First-principles data

According to r2SCAN meta-GGA, AlCo2FeC in P4/mmm (ε_biax = +1% in the (100) plane) has an electronic density of states near the Fermi level (within about 0.2 eV) of 0.449 states/eV per atom, a spin polarization near the Fermi level of -23.97 %, a max. atomic spin moment ms of 2.183 Bohr magnetons, an E_strained − E_unstrained of 2.952 meV/atom and a direction-averaged in-plane stress σip (positive for tension) of 4.199 GPa.
According to DFT-LDA, InSn in P-1 has an electronic density of states near the Fermi level (within about 0.2 eV) of 0.483 states/eV per atom and an average vF of 12.76 10⁵ m/s.
At the SevenNet-l3i5 (machine-learned potential) level, SnGe4SSe4 in R3m (-1% strain applied along the [0001] axis) (remark: without LO-TO splitting) shows a highest phonon wavenumber at q = 0 (without LO–TO splitting) of 253 cm⁻¹.
At the DFT (PBEsol) level, PtCuRu2O8 in Immm shows a lowest ω_opt(Γ) (< 0 if imaginary) of 63.98 cm⁻¹.
According to PET-OMAD-S (machine-learned potential), Ga3PtSr in I4mm (remark: without LO-TO splitting) has a highest phonon wavenumber at q = 0 (without LO–TO splitting) of 203 cm⁻¹.
According to r2SCAN meta-GGA, Cu3LiNi8 in P-3m1 has a ρ of 8.578 g/cm^3, an average nearest-neighbour interatomic distance of 2.446 angstrom, a unit-cell parameter a of 4.940 angstrom, a c lattice constant of 6.110 angstrom, an average distance between Cu and its 12 nearest neighbours of 2.486 angstrom and an average distance between Li and its 12 nearest neighbours of 2.497 angstrom.
At the DFT (PBEsol) level, Ca4TaNbN6 in C2 shows a me* of 0.49 m₀.
At the WC level, Ru2TaMg in P4/mmm shows an electronic density of states near the Fermi level (within about 0.2 eV) of 0.572 states/eV per atom and an average vF of 4.599 10⁵ m/s.
According to BEEF-vdW, BaCu3O4 in Cmmm (+3% uniaxial strain along [001]) has a volume per atom of 16.2 Å³/atom. Experimentally, unstrained BaCu3O4 (Cmmm) has a volume of 14.80 Å³/atom (diffraction).
According to HSE06 hybrid DFT, PdIrGe2 in Pmc21 has an electronic density of states near the Fermi level (within about 0.2 eV) of 0.124 states/eV per atom.
According to DFT (PBEsol), Ga3B2Sb5 in Imm2 (remark: without LO-TO splitting) has a highest phonon wavenumber at q = 0 (without LO–TO splitting) of 540 cm⁻¹.
At the GFN1-xTB (tight binding) level, W3MoS3Se5 in P3m1 (+2% biaxial strain in the (0001) plane, other dimensions held) (remark: doubtful: it relaxed to a cell whose proportions differ from the given one's by over 8%) shows an E_strained − E_unstrained of 8.996 meV/atom and a direction-averaged in-plane stress σip (positive for tension) of 3.798 GPa.
According to DFT (PBEsol), K2CaMgP2 in P-4m2 has a G_Hill of 16.92 GPa, a Hill-averaged Young's modulus of 42.66 GPa, an elastic stiffness coefficient c11 of 61.52 GPa, an elastic stiffness coefficient c12 of 11.65 GPa and an elastic stiffness coefficient c13 of 18.41 GPa.
At the CAM-B3LYP level, RbScO2 in P63/mmc shows a volume per atom of 14.7 Å³/atom. In experiments on RbScO2 (P63/mmc), the volume is 14.63 Å³/atom (diffraction).
According to GAM, MgHg4SeTe4 in Imm2 (remark: without LO-TO splitting) has a highest phonon wavenumber at q = 0 (without LO–TO splitting) of 230 cm⁻¹.
At the DFT (PBEsol) level, SiMoO5 in C2/c shows a me* of 1.06 m₀.